Calculated properties

r2SCAN run on Ni₃PdSn₄ in No. 11, (011) slab, spin-unpolarized finished: surface energy = 1.23 J/m2
r2SCAN run on Co₃Ru₄ in No. 166 finished: bulk modulus = 221 GPa
r2SCAN run on PdAuO₂ in No. 12 finished: shear modulus = 34 GPa, Young's modulus = 94 GPa
r2SCAN run on PbMo₂O₅(SeO₃)₂ in No. 2, (100) slab finished: ionization potential = 7.41 eV
HSE06 run on Co(SCN)2 in C2/m finished: calculated band gap = 1.90 eV [experiment: band gap = 3.2 eV (powder, diffuse reflectance)]
r2SCAN+rVV10 run on Pt₅B₂ in No. 15 finished: formation energy = -0.20 eV/atom
r2SCAN+rVV10 run on KZnAs in No. 129 finished: magnetic moment = 0.00 μB/atom
PET-MAD, on structures that it relaxed and DFT didn't run on Cr₃GaN in No. 115, (100) slab (remark: on the CrGa side of (100), next to Cr) finished: barrier to splitting adsorbed H2 by a learned potential, which relaxed the structures = 0.26 eV, transition-state energy for splitting H2 by a learned potential, which relaxed the structures = -0.35 eV, energy of H2's fragments side by side by a learned potential, which relaxed the structures = -0.35 eV